4Hc-TaSe2 (P63mc): calculated and measured properties

Lattice constant c. Calculations give 25.8 Å with r²SCAN+rVV10, 25.68 Å with r²SCAN+D3(BJ), 25.56 Å with rev-vdW-DF2, 24.79 Å with PBE+D3(BJ) and 25.8 Å with rVV10. Measurements give 25.532 Å (4Hc).

Volume. Calculations give 22.3 Å³/atom with r²SCAN+rVV10, 21.04 Å³/atom with PBE+D3(BJ), 21.91 Å³/atom with rev-vdW-DF2, 21.34 Å³/atom with vdW-DF-cx, 21.9 Å³/atom with optB86b-vdW, 21.69 Å³/atom with vdW-DF3-opt2, 24.04 Å³/atom with BEEF-vdW, 25.09 Å³/atom with vdW-DF2 and 22.06 Å³/atom with r²SCAN+D3(BJ). Measurements give 21.75 Å³/atom (diffraction).

Lattice constant a. Calculations give 3.45 Å with r²SCAN+D3(BJ), 3.451 Å with r²SCAN+rVV10, 3.497 Å with rVV10, 3.426 Å with PBE+D3(BJ) and 3.449 Å with rev-vdW-DF2. In the lab it is 3.434 Å (4Hc) and 3.436 Å (4Hc).